When La3 N2 Sn1 (I4/mmm, No. 139) (on the lattice of La3SnO2) is calculated with hybrid DFT (HSE06), the DOS near EF (about ±0.2 eV) is 0.336 states/eV per atom.
When Ga5 Ni1 U1 (P4/mmm, No. 123) is calculated with PET-OMat-S (machine-learned potential) (remark: not the ground state), the cell volume per atom is 17.5 A^3/atom. As measured, it has a volume of 17.32 Å³/atom (diffraction).
We ran rVV10 on C4 Cl6 (C2/m, No. 12) (at 6 GPa) and found that its cell volume per atom is 17.1 A^3/atom.
We ran hybrid DFT (HSE06) on NaAgPbSe2 (P2/c) and found that its theoretical E_gap is 1.53 eV.
When IrTi7 (Fm-3m) is calculated with LDA (VWN), the DOS near EF (about ±0.2 eV) is 1.837 states/eV per atom.
When Ni6 Sn1 Sr2 (C2/m, No. 12) (-1% uniaxial strain along [100]) is calculated with HSE03, the theoretical E_gap is 0.00 eV.
We ran WC on Fe1 Nb8 (Fmmm, No. 69) (at 8 GPa) and found that its DOS near EF (about ±0.2 eV) is 0.953 states/eV per atom.
We ran HSE06+D3(BJ) on selenium(VI) oxide (SeO3) (P-421c, No. 114) and found that its theoretical Eg^dir is 4.362 eV and its median of the energy distribution of optical transitions is 9.818 eV.
When Al1 La2 Te1 (R-3m, No. 166) is calculated with DFT (PBEsol), the Debye temperature derived from elastic moduli is 207.0 K.
We ran DFT (PBEsol) on Ba1 O9 Sr2 Ti3 (P4/mmm, No. 123) (+3% biaxial strain in the (100) plane) (remark: without LO-TO splitting) and found that its ω_max(Γ) is 677 cm-1.
When calcium dihydride (CaH2) (Fm-3m, No. 225) (+1% biaxial strain in the (001) plane) is calculated with BLYP+D3, the ΔE vs. the undeformed cell is 0.776 meV per atom and the average in-plane normal stress (+ tensile, − compressive) is 0.939 GPa.
When manganese mononitride (MnN) (I4/mmm, No. 139) is calculated with HSE12, the maximum local spin moment is 3.651 μB. As measured, MnN (θ, tetragonally distorted rocksalt, I4/mmm) has an ordered moment of 3.3 μB (for Mn, 298 K, neutron powder diffraction).
When Cr4 Se8 Zr1 (P-3m1, No. 164) (+1.5% biaxial strain in the (0001) plane) is calculated with DFT (PBEsol), the out-of-plane strain ε⊥ for the (0001) orientation is -1.129 %.
When LiTa3O8 (P21/c) is calculated with optB88-vdW (remark: doubtful), the mh* (harmonic average over directions) is 2.180 m₀.
When ScNi4Zn (F-43m) is calculated with MACE-MPA-0 (machine-learned potential), the ΔEf is -0.40 eV per atom.
When Ag1 Ba2 Pd3 Zn4 (C222, No. 21) is calculated with hybrid DFT (HSE06), the ΔEf is -0.49 eV per atom.
We ran DFT (PBEsol) on Cr1 Ir1 Ni1 Ta1 (Pmmm, No. 47) and found that its isotropic Poisson ratio (VRH) is 0.291, its longitudinal sound velocity vl (polycrystalline) is 5.478 km s⁻¹, its vt (polycrystal) is 2.973 km s⁻¹ and its Debye temperature derived from elastic moduli is 417.7 K.
We ran PBEsol+DMFT on Mo4 Se10 Zr1 (P-3m1, No. 164) and found that its largest persistent d-electron local moment in the paramagnet is 0.178 μB, its largest instantaneous d-shell magnetic moment is 1.834 μB and its quasiparticle mass enhancement is 1.125.
We ran MS-PBEl on NbMoSeTe3 (P-6m2) (remark: doubtful: it includes the strain energy of another functional's geometry) and found that its ΔEf is -0.45 eV per atom.
We ran LC-ωPBE on Hg1 Li2 S2 Sn1 Te2 (C2, No. 5) (+1.8% shear strain between [010] and [001]) and found that its theoretical E_gap is 6.37 eV.
When Al1 Cu1 F4 (P-43m, No. 215) (at 6 GPa) is calculated with GW (G0W0 from LDA), the theoretical E_gap is 4.07 eV.
We ran CAM-B3LYP on Sr4Li3AgTe4F4 (I-42m) (-2% uniaxial strain along [110]) and found that its theoretical E_gap is 6.07 eV.
When Fe2 La1 O5 Sr1 (P4/mmm, No. 123) is calculated with PBEsol+DMFT, the largest persistent d-electron local moment in the paramagnet is 4.288 μB and the largest instantaneous d-shell magnetic moment is 4.346 μB.
We ran PBEsol+DMFT on Mn5 Si2 (C2/m, No. 12) and found that its theoretical E_gap is 0.00 eV.